Formula & Symmetry & Case & Functional & Remark & Result & experimental value \\
\hline
SnO2 & Fd-3m & - & LDA & doubtful & calculated bandgap 1.94 eV & SnO2 (P42/mnm): band gap 3.6 eV (n-type) \\
ordered CdSe$_{0.5}$Te$_{0.5}$ & R-3m & - & GGA-PBE & - & density of electronic states g(E) within roughly 0.2 eV on either side of the Fermi level 0.323 states/eV per atom; avg. Fermi velocity v$_{F}$ 4.380 10⁵ m/s & - \\
GeBiInTe$_{4}$ & - & ultrathin sheet, +1.2% uniaxial strain along a shortest lattice vector & GGA-PBE & - & ΔE vs. the undeformed cell 0.317 meV atom⁻¹; 2D uniaxial stress σ (positive in tension) 0.491 N/m & - \\
Sr2HfTiO6 & P4/mmm & at 10 GPa & GGA-PBEsol & - & lattice constant a 3.948 Å; c lattice constant 7.831 Å; mass density 6.769 g/cm³; nearest-neighbor distance averaged over all atoms 2.096 Å; shortest center-to-vertex distance in the Ti coordination polyhedron 1.884 Å; longest center-to-vertex distance in the Ti coordination polyhedron 1.974 Å & - \\
CdHgZn$_{2}$S$_{4}$ & P3m1 & - & Stillinger-Weber (force field) & - & G$_{H}$ 32.62 GPa; E$_{Hill}$ 86.49 GPa; elastic tensor component C$_{11}$ 133.9 GPa; elastic tensor component C$_{12}$ 59.41 GPa; elastic tensor component C$_{13}$ 56.36 GPa; elastic tensor component C$_{33}$ 132.2 GPa & - \\
Li$_{3}$Ag$_{3}$NAs & P3m1 & - & GGA-PBE & - & density of electronic states g(E) within roughly 0.2 eV on either side of the Fermi level 0.127 states/eV per atom & - \\
normal spinel Mg$_{2}$TiO$_{4}$ & - & on the lattice of Fe2TiO4 & PET-OMat-S (machine-learned potential) & - & incompressibility 115 GPa & Mg2TiO4 (cubic inverse spinel, Fd-3m): bulk modulus 166 GPa (powder, 300 K, high-pressure XRD) \\
TiSn$_{3}$Se$_{8}$ & P2/m & - & vdW-DF2 & doubtful: it relaxed to a cell whose proportions differ from the given one's by over 8% & atomic volume 28.6 Å^3/atom & - \\
ScGaAl$_{2}$N$_{4}$ & P3m1 & - & r²SCAN & without LO-TO splitting & top zone-centre optical mode 797 cm⁻¹ & - \\
Ba$_{2}$ZrHfO$_{6}$ & P4/mmm & - & GGA-PBE & doubtful & harmonic mean of the directional hole effective masses 1.145 mₑ & - \\
GeWO$_{5}$ & I4mm & at 8 GPa & HSE06@PBE & - & calculated min. direct gap 4.257 eV & - \\
Hf4NbN5 & I4/mmm & - & PET-OMat-S (machine-learned potential) & - & elastic tensor component C$_{44}$ 89.57 GPa; isotropic Poisson ratio (VRH) 0.289; longitudinal sound velocity v$_{l}$ (polycrystalline) 5.858 km/s; aggregate shear-wave velocity V$_{S}$ 3.192 km/s; Debye characteristic temperature from elastic data 469.0 K & - \\
SnGe7SSe7 & Pm & - & optB88-vdW & doubtful & m$_{e}$* 0.29 mₑ & - \\
ordered Sn$_{0.5}$Ge$_{0.5}$O$_{2}$ & Cmmm & -3% uniaxial strain along [001] & PET-MAD-S 1.6 (machine-learned potential) & - & ΔE vs. the undeformed cell 11.28 meV atom⁻¹; uniaxial stress (tension positive) -11.54 GPa & - \\
TlGaTe$_{2}$ & P-6m2 & - & vdW-DF & - & density of electronic states g(E) within roughly 0.2 eV on either side of the Fermi level 0.096 states/eV per atom & - \\
In$_{5}$Al$_{2}$GaS$_{8}$ & C2 & - & PET-OMat-S (machine-learned potential) & - & lowest zone-centre optic mode frequency (negative when imaginary) -25.05 cm⁻¹ & - \\